DFT results

Experimentally, AlSb (F-43m) has a volume of 28.86 Å³/atom (diffraction). With GGA-PBEsol, we obtain for wurtzite AlSb in P63mc a volume of 29.1 Å³/atom.
Calculations on LaYRu2Ge2Si4 in Amm2 with HSE06 hybrid DFT yield a volume of 17.9 Å³/atom.
Calculations on Hf2V3Pt in R-3m with PET-OMAD-S (machine-learned potential) yield a volume of 15.9 Å³/atom.
With r2SCAN meta-GGA, we obtain for CdIn2GeSb2As2 in Fmm2 a volume of 30.1 Å³/atom.
With r2SCAN meta-GGA, we obtain for hexagonal Mn3Ge (-1.2% biaxial strain in the (11-20) plane) a volume of 13.8 Å³/atom.
Calculations on NaGaSeTe in I2_12_12_1 with SevenNet-0 (machine-learned potential) yield a volume of 30.8 Å³/atom.
Calculations on Ni8B3C in P422 with GGA-PBEsol yield a volume of 8.4 Å³/atom.
Calculations on SrCu2Al3 in P6/mmm with GGA-PBEsol yield a volume of 17.6 Å³/atom.
When BAsO4 (I-4) is measured, the volume is 11.26 Å³/atom (diffraction). With GGA-PBEsol, we obtain for cristobalite-type boron arsenate a volume of 11.6 Å³/atom.
With GGA-PBEsol, we obtain for La2Cu in Pnnm a volume of 29.5 Å³/atom.
Experimentally, unstrained FeSi2 (P4/mmm) has a volume of 12.47 Å³/atom (diffraction). With HSE06 hybrid DFT, we obtain for γ-iron disilicide (+2.4% biaxial strain in the (001) plane) a volume of 12.7 Å³/atom.
Calculations on CaFeCoP2 in I-4m2 with rMS-RPBEl (remark: doubtful: it relaxed to a cell whose proportions differ from the given one's by over 8%) yield a volume of 15.1 Å³/atom.
Calculations on 1T-hafnium(IV) sulfide (+0.5% biaxial strain in the (0001) plane) with HSE06+D3(BJ) yield a volume of 21.1 Å³/atom.
Calculations on MgZn2O3 in I-4m2 (at 2 GPa) with GGA-PBEsol yield a volume of 11.7 Å³/atom.
With r2SCAN meta-GGA, we obtain for Sr2TeS in P4/mmm a volume of 33.0 Å³/atom.
Calculations on MgCdZn4Se2Te4 in C222 with HSE06 hybrid DFT yield a volume of 28.6 Å³/atom.
With DFT-LDA, we obtain for WMo2S5Te in P3m1 a volume of 18.0 Å³/atom.
With r2SCAN+D3(BJ), we obtain for MgPb2I6 in C2/m (-3% uniaxial strain along [010]) a volume of 40.1 Å³/atom.
With r2SCAN meta-GGA, we obtain for InAl3P3Sb in Pmm2 (+1.5% biaxial strain in the (001) plane) a volume of 24.1 Å³/atom.
Calculations on Fr2CuAgTiS4 in C222 (-1% uniaxial strain along [010]) with r2SCAN meta-GGA yield a volume of 27.4 Å³/atom.
Experiment gives CaTe (Fm-3m) a volume of 31.93 Å³/atom (diffraction). Calculations on B1 calcium monotelluride with revTPSS yield a volume of 32.4 Å³/atom.
Calculations on La2YScO6 in R3 with r2SCAN meta-GGA yield a volume of 15.2 Å³/atom.
Experiment gives Pt (Fm-3m) a volume of 15.09 Å³/atom (diffraction). With optB86b-vdW, we obtain for fcc platinum a volume of 15.4 Å³/atom.
Calculations on LuTi2Ga4 in I4/mmm (+2.4% uniaxial strain along [001]) with r2SCAN meta-GGA yield a volume of 17.4 Å³/atom.